First-principles data

Calculations on Pt2NiAl (P4/mmm) with r2SCAN+rVV10 yield a shear modulus of 112 GPa and a Young's modulus of 290 GPa.

With band alignment in G0W0 (on r2SCAN's bands), we obtain for tetragonal lanthanum oxytelluride (001) (I4/mmm) an ionisation energy by G0W0 of 6.99 eV and an electron affinity by G0W0 of 3.71 eV.

Calculations on orthorhombic ThWCoSi2 (110) (Cccm) with DFT-r2SCAN yield a surface energy of 1.83 J/m2.

With DFT-HSE06, we obtain for rhombohedral zinc zirconate (R3c) a theoretical band gap of 5.53 eV.

Calculations on ScVO4 (C2/c) with DFT-HSE06 yield a theoretical band gap of 3.49 eV. In experiments on ScVO4 (I41/amd), the optical gap is 3.49 eV (77 K, lowest band of the luminescence excitation spectrum).

With r2SCANh, we obtain for monoclinic TlAgZn7Be7S16 (Cm) a theoretical band gap with spin-orbit coupling of 1.56 eV, a density of 3.91 g/cm³ and an energy above competing phases of 79 meV/atom.

With DFT-r2SCAN, we obtain for orthorhombic Zr6Zn7Al13 (Cmmm) a bulk modulus of 108 GPa.

With DFT-HSE06, we obtain for Se7S2 (C2) a theoretical band gap of 1.82 eV.

With DFT-HSE06, we obtain for trigonal potassium bismuthate (P-3c1) a formation energy of -1.10 eV/atom.

With DFT-r2SCAN, we obtain for monoclinic Cu2SiSe3 (Cc) (elements: metals) an energy of the cheapest swap of two unlike atoms of 1.56 eV.

With DD-RSH-CAM with spin-orbit coupling, we obtain for orthorhombic InGa3N4 (Pmn21) a theoretical band gap of 2.64 eV. Experiment gives InGa3N4 (alloy, P63mc) a band gap of 2.55 eV (film, 105 nm, 295 K, optical transmission).

With r2SCAN+rVV10, we obtain for orthorhombic titanium nitride fluoride (001) (Pmmn) a semilocal electron affinity of 5.66 eV and a semilocal ionisation energy of 6.63 eV.